DFT-PBE gives BeZnS2 in No. 122 a bulk modulus of 80 GPa.

MACE-MPA-0+D3(BJ) (machine-learned potential) predicts that In7N2P3As2 in No. 8 has a bulk modulus of 74 GPa.

SevenNet-0 (machine-learned potential) gives GaAlS3 in No. 12 a bulk modulus of 73 GPa.

MACE-MPA-0 (machine-learned potential) gives Co3PdGeSi3 in No. 146 a bulk modulus of 198 GPa.

SevenNet-0 (machine-learned potential) predicts that HfZrTiN3 in No. 156 has a bulk modulus of 270 GPa.

rigid-ion Morse (force field) gives Ba2SrZr3O9 in No. 25 (remark: doubtful) a bulk modulus of 181 GPa.

PET-OMat-S (machine-learned potential) gives Co4NiSi10 in No. 87 a bulk modulus of 163 GPa.

Experimentally, Li2S (Fm-3m) has a bulk modulus of 41 GPa. PBE+D3(BJ) predicts that antifluorite Li2S in Fm-3m has a bulk modulus of 47 GPa.

PBE+D3(BJ) gives ordered InSe0.5S0.5 in No. 187 a bulk modulus of 28 GPa.

PET-OMat-S (machine-learned potential) gives InSc2N3 in No. 71 a bulk modulus of 179 GPa.

DFT (LDA) gives rhombohedral GST-124 a bulk modulus of 42 GPa.

MACE-MPA-0 (machine-learned potential) gives HfTa3C2O2 in No. 156 a bulk modulus of 220 GPa.

When GeS2 (amorphous) is measured, the bulk modulus is 13.5 GPa. DFT (LDA) gives tetragonal GeS2 in I-42d a bulk modulus of 28 GPa.

PBE+D3 gives ordered AlAs0.5Sb0.5 in No. 115 a bulk modulus of 60 GPa.

MACE-MPA-0 (machine-learned potential) predicts that CdHgZnTe3 in No. 156 has a bulk modulus of 37 GPa.

DFT-PBE gives ordered Sc0.5Ga0.5N in No. 156 (keeping the InGaN2 lattice) a bulk modulus of 119 GPa.

PET-MAD-S 1.6 (machine-learned potential) gives potassium tetrafluorogallate (KGaF4) in No. 119 a bulk modulus of 28 GPa.

EAM (force field) gives Co2NiCu in P-6m2 a bulk modulus of 158 GPa.

In experiments on AlN (Fm-3m), the bulk modulus is 304 GPa (shock compression equation of state). DFT (LDA) gives AlN in Fm-3m a bulk modulus of 267 GPa.

MACE-MPA-0 (machine-learned potential) gives RbGaTe2 in P63/mmc a bulk modulus of 27 GPa.

DFT-PBEsol predicts that AuTa in No. 123 has a bulk modulus of 219 GPa.

DFT-PBEsol predicts that Sr3GeSe4 in No. 221 has a bulk modulus of 48 GPa.

DFT-PBE predicts that LiPSe2 in No. 9 has a bulk modulus of 19 GPa.

MACE-MPA-0 (machine-learned potential) gives RuCuAl2 in No. 99 a bulk modulus of 152 GPa.